Calculated properties

Compound; Space group; Case; Theory; Remark; Result; experiment
intermetallic VMo; Fd-3m, cubic; -; PET-OMAD-S (machine-learned potential); -; lowest optical phonon at the zone centre (negative if imaginary) 227.5 cm⁻¹; -
LaCoC; P21/c; (010) surface, 9.4 Å film; PBEsol+DMFT; -; "largest lasting moment of a d shell in the paramagnet 0.157 μB; largest instantaneous moment of a d shell 1.460 μB; mass enhancement of the quasiparticles 1.176"; -
cubic perovskite RbUO3; -; -; DFT (PBEsol); -; volume 16 Å³/atom; volume 16.15 Å³/atom (diffraction)
Y2Au3Zn4Al; C222; Cd substituting for Au (8-fold site), 1 in 9; r2SCAN meta-GGA; -; density of states within about 0.4 eV of the Fermi level 0.438 states/eV per atom; -
intermetallic BaPtIn3(100) surface; P4/nmm, tetragonal; 4.8 Å thick layer; DFT (PBEsol); -; work function 3.1 eV; -
ruthenium aluminum phosphide (Ru2AlP); Cmcm, orthorhombic; -; PET-MAD-S 1.6 (machine-learned potential); -; formation energy -0.7 eV/atom; -
intermetallic ScCu2Al; Fm-3m, cubic; neutral point defect Al_Cu, 32 atoms per supercell; r2SCAN meta-GGA; -; "mean outward shift of the defect site's first shell of neighbours 0.065 Å; largest shift of a host atom 0.072 Å"; -
VW2CN2; P3m1, trigonal; neutral point defect Va_C, 24 atoms per supercell; r2SCAN meta-GGA; -; density of states within about 0.4 eV of the Fermi level 0.370 states/eV per atom; -
FeSi-type PdAl; -; point defect Sn_Pd, on 1 of 32 sublattice sites; r2SCAN+rVV10; -; density of states within about 0.4 eV of the Fermi level 0.154 states/eV per atom; -
LaN2; C2/c; (010) surface, 4.1 Å film; r2SCAN meta-GGA; -; surface energy 1.2 J/m2; -
Bi2AsS2; C2/m, monoclinic; -; DFT (PBEsol); -; volume 25 Å³/atom; -
Pb3Zn2S5; C2/m; -; r2SCAN+rVV10; -; calculated band gap 0.6 eV; -
intermetallic CaCu2Zn2; I4/mmm, tetragonal; neutral point defect V_Ca, 25 atoms per supercell; r2SCAN meta-GGA; -; density of states within about 0.4 eV of the Fermi level 0.405 states/eV per atom; -
intermetallic IrZn8; -; (100)-oriented film, around 8 Å thick, {110} surface in the parent cubic setting, substitutional Cd on the outermost Zn sites; DFT (PBEsol); doubtful; density of states within about 0.2 eV of the Fermi level 0.344 states/eV per atom; -
calcium iridium iron germanide (CaIrFeGe2); I-4m2, tetragonal; point defect Ru_Fe, on 1 of 5 sublattice sites; r2SCAN meta-GGA; -; substitution energy -0.9 eV; -
tantalum tungsten oxide (TaWO4); Cm, monoclinic; two-dimensional crystal, layer number N = 1; HSE06+D3(BJ); -; work function 7.5 eV; -
Hf2TaS3Se3; P3m1, trigonal; neutral point defect S_Hf (site 1 of 2), 36 atoms per supercell; optB88-vdW; -; density of states within about 0.4 eV of the Fermi level 0.262 states/eV per atom; -
α-NaSbS2; -; -; PBEsol+D3; -; calculated smallest direct gap 0.981 eV; NaSbS2 (alloy, Fm-3m): smallest direct gap 2.0 eV (film, optical absorption)
Mo6BiSe8; R-3; neutral Mo vacancy, 30-atom cell; GFN1-xTB (tight binding); -; density of states within about 0.4 eV of the Fermi level 0.800 states/eV per atom; -
Ag5Se2S(100) surface; Imm2, orthorhombic; 4.4 Å thick layer; r2SCAN meta-GGA; doubtful: the cells may differ in a second way, such as a distortion that only some of them made, so their differences needn't come from the stated change; work function 5.4 eV; -
ordered Sr0.5Ca0.5Ga; Amm2, orthorhombic; -; vdW-DF3-opt1; doubtful: it includes the strain energy of another functional's geometry; formation energy -0.5 eV/atom; -
magnesium titanium oxide (MgTiO3); P-1, triclinic; -; DFT (PBEsol); -; electron effective mass 2.47 m_e; -
ordered In0.5Al0.5As0.25Sb0.75(11-20) surface; P3m1, trigonal; 4.4 Å thick layer; DFT (PBEsol); -; surface energy 0.4 J/m2; -
intermetallic CuAg3Al3; R3, rhombohedral; -; EAM (force field); -; "shear modulus (Hill average) 36.16 GPa; Young's modulus (Hill average) 98.55 GPa; elastic constant C11 176.6 GPa; elastic constant C12 96.84 GPa; elastic constant C13 87.20 GPa; elastic constant C33 182.4 GPa"; -